monoclinic SrFe2F7 (strontium iron fluoride) in C2 was studied in PBE+U, where its lattice constant a equals 11.04 Å, its lattice constant b equals 10.24 Å, its lattice constant c equals 5.536 Å and its β of the conventional cell equals 119.6 °.
Within HSE06+D3(BJ), an ultrathin sheet of Ge5SiP6 is found to have a theoretical band gap of 2.4 eV.
tetragonal OsIrGe (osmium iridium germanide) in P4/nmm was studied in DFT (PBEsol), where its volume equals 15 Å³/atom.
Within DFT (PBEsol), monoclinic CdZnSi2O6 in Cm (+1.5% biaxial strain in the (010) plane, other dimensions held) is found to have a mean distance to the nearest neighbour of 1.846 Å, a shortest distance from Zn to its first shell of neighbours of 1.951 Å and a longest distance from Zn to its first shell of neighbours of 2.006 Å.
Within DFT (PBE), rhombohedral Sn3SiO8 in R-3 is found to have a volume of 10 Å³/atom.
Within DFT (PBE), Ir5Pd3Pb2Ge2 in Pmm2 (at 4.5 GPa) is found to have a theoretical band gap of 0.0 eV.
monoclinic SrZn2N2 (strontium zinc nitride) in P2/m was studied in optB88-vdW, where its volume equals 15 Å³/atom.
trigonal GeSi5 in P3m1 was studied in DFT-LDA, where its hole mass (harmonic mean over directions) equals 0.190 m_e.
rhombohedral LiAsF6 in R-3 (+1.12% shear strain between [11-20] and [1-100]) was studied in PET-OMat-S (machine-learned potential), where its energy relative to the unstrained cell equals 0.075 meV/atom and its shear stress equals 0.180 GPa.
GaNbC2 in P63mc (+3% biaxial strain in the (11-20) plane) was studied in HSE06@PBE, where its theoretical smallest direct gap equals 1.510 eV.
Within DFT (PBE), tetragonal Sr2HfTiO6 (strontium hafnium titanium oxide) in P4mm (remark: doubtful) is found to have an electron effective mass of 0.71 m_e.
TaCrN2 in P-3m1 was studied in SevenNet-l3i5 (machine-learned potential), where its elastic constant C44 equals 127.7 GPa, its Poisson's ratio (Hill average) equals 0.271, its longitudinal speed of sound in a polycrystal equals 6.163 km/s, its transverse speed of sound in a polycrystal equals 3.457 km/s and its elastic Debye temperature equals 537.2 K.
wurtzite SiC (started as wurtzite) was studied in DFT-LDA (remark: doubtful: it includes the strain energy of another functional's geometry), where its energy relative to the P3m1 structure equals 3.19 meV/atom.
In experiments on MgZn2O3 (alloy, P63mc), the band gap is 3.99 eV (film, optical transmission). MgZn2O3 in P3m1 was studied in HSE06@PBE, where its theoretical smallest direct gap equals 2.965 eV.
As measured, ZnGeAs2 (I-42d) has a highest zone-centre phonon of 276 cm⁻¹ (room-temperature micro-Raman). Within CHGNet 0.3.0 (machine-learned potential), chalcopyrite ZnGeAs2 (remark: without LO-TO splitting) is found to have a highest zone-center phonon of 166 cm-1.
cubic TiAl3 intermetallic in Pm-3m (on the lattice of HfAl3) was studied in r2SCAN meta-GGA (remark: doubtful), where its mean Fermi velocity equals 5.137 10⁵ m/s.
orthorhombic Ti2NbVS8 (titanium niobium vanadium sulfide) in Pmmm (+4.5% shear strain between [010] and [100]) was studied in DFT (PBE), where its mean distance to the nearest neighbour equals 2.362 Å, its shortest distance from S to its first shell of neighbours equals 2.313 Å and its longest distance from S to its first shell of neighbours equals 2.548 Å.
orthorhombic Mg3Zn5O8 (magnesium zinc oxide) in Imm2 (+1.5% biaxial strain in the (010) plane) was studied in CHGNet 0.3.0+D3(BJ) (machine-learned potential), where its volume equals 13 Å³/atom.
cubic PbRbBr3 was studied in SCAN, where its electron effective mass equals 0.21 m_e.
hexagonal Al2SeS in P-6m2 was studied in PBE+D4, where its volume equals 23 Å³/atom.
tetragonal KLaZr2Se6 (potassium lanthanum zirconium selenide) in P4/mmm was studied in WC (remark: doubtful: it includes the strain energy of another functional's geometry), where its formation energy equals -1.4 eV/atom.
triclinic MgCa2H4Sb2O10 in P-1 (on the lattice of Ca2MgH4P2O10) was studied in DFT (PBEsol), where its theoretical smallest direct gap equals 2.646 eV.
orthorhombic Hf2CSi in Imm2 was studied in LAK, where its density of states within about 0.2 eV of the Fermi level equals 0.670 states/eV per atom and its mean Fermi velocity equals 3.395 10⁵ m/s.
In3Ga3Sb2As4 in Pm was studied in DFT (PBEsol) (remark: doubtful), where its density of states within about 0.4 eV of the Fermi level equals 0.051 states/eV per atom.
Within rev-vdW-DF2, hexagonal PbZnBiCl (lead zinc bismuth chloride) in P-6m2 (-2% biaxial strain in the (0001) plane) (remark: doubtful) is found to have an energy relative to the unstrained cell of 8.140 meV/atom.
trigonal SnSi4C in P3m1 (-0.8% biaxial strain in the (0001) plane) was studied in SCAN, where its density of states within about 0.2 eV of the Fermi level equals 0.188 states/eV per atom.
tetragonal LaSi2NbO8 in I-4m2 (+0.75% biaxial strain in the (001) plane) was studied in PBE0@PBE, where its theoretical band gap equals 5.0 eV.
Within WC, Co2CrSi Heusler alloy is found to have a density of states within about 0.2 eV of the Fermi level of 0.556 states/eV per atom, a mean Fermi velocity of 1.892 10⁵ m/s, a spin polarisation near the Fermi level of 98.80 % and a largest spin moment on one atom of 1.935 μB.
ZrTiO4 in Cm (+1.6% uniaxial strain along [010]) was studied in DFT-LDA, where its energy relative to the unstrained cell equals 1.961 meV/atom and its uniaxial stress, positive in tension equals 3.006 GPa.
trigonal ZnCdSeTe in P3m1 (-4.5% uniaxial strain along [1-100], other dimensions held) was studied in PET-MAD-S 1.6 (machine-learned potential) (remark: without LO-TO splitting), where its highest zone-center phonon equals 214 cm-1.
hexagonal Zn2Al2O5 (zinc aluminum oxide) in P6_3/mmc was studied in DFT (PBE), where its theoretical smallest direct gap equals 1.994 eV.
Within SevenNet-l3i5 (machine-learned potential), hexagonal ZrCrN2 (zirconium chromium nitride) in P-6 (remark: without LO-TO splitting) is found to have a highest zone-center phonon of 701 cm-1.